Si₂CGe (Cm), neutral carbon vacancy (site 1 of 3), 36-atom supercell, referenced to the pure elements / PBE+D3(BJ) (remark: doubtful: it includes the strain energy of another functional's geometry) / E_f: -0.70 eV
stishovite (SiO₂) (P4₂/mnm), (110) face, 5.9-Å-thick slab / PBEsol / E_vac − E_VBM: 8.14 eV [observed: SiO2 (amorphous): ionisation energy = 9.4 eV]
NbWGeSi3 (Pm), neutral Nb vacancy (next to 2 Ge and 8 Si), 24-atom cell, from the pure elements / PBE (remark: doubtful: it includes the strain energy of another functional's geometry) / E_f: 3.45 eV
zirconium tin sulfide (ZrSnS₄) (P2/m) / PBE+D3(BJ) / G_VRH: 22.21 GPa / aggregate Young's modulus Y (VRH): 55.65 GPa / ν_VRH: 0.252
rucklidgeite (PbBi₂Te₄), neutral lead antisite on the tellurium site (3-fold site), 28-atom supercell, referenced to the pure elements / rVV10 / E_f: 1.23 eV
intermetallic CoAgCu₃(010) surface (Imm2), 3.7-Å-thick slab / PBE / net spin moment: 0.38 μB per atom
BiSbSeTe2 (Pm), sheet, 1 layer / LDA / harmonic mean of the directional hole effective masses: 0.465 m_e
monoclinic ZnWO₄ / PET-MAD-S 1.6 (machine-learned potential) / V/N: 10.9 Å3/atom [observed: volume = 11.03 Å³/atom (diffraction)]